Simulation summary

[GFN1-xTB (tight binding)] 4H-SiC (P63mc), at 2.5 GPa: average volume per atom = 11.2 Å³/atom; vs experiment: SiC (51-layer polytype, R3m) at ambient pressure: volume 10.34 Å³/atom (diffraction)
[r2SCAN meta-GGA] orthorhombic Hg2MnF4 (Pbam): largest atomic spin magnetic moment = 4.590 Bohr magnetons
[HSE06@PBE] rock-salt aluminum nitride, +2% biaxial strain parallel to (111), zero out-of-plane strain: calculated min. direct gap = 6.312 eV; vs experiment: AlN (F-43m): smallest direct gap 5.93 eV (film, spectroscopic ellipsometry)
[GGA-PBE] trigonal IrCuAl3 (P3m1), -3.6% equibiaxial strain in (10-10): c lattice constant = 4.895 Å, ρ_calc = 7.470 g/cm^3, mean distance to the closest neighbouring atom = 2.427 Å, min. Cu–1NN distance = 2.404 Å, longest Cu bond length in the first coordination shell = 2.900 Å, strain perpendicular to the (10-10) plane = 2.864 %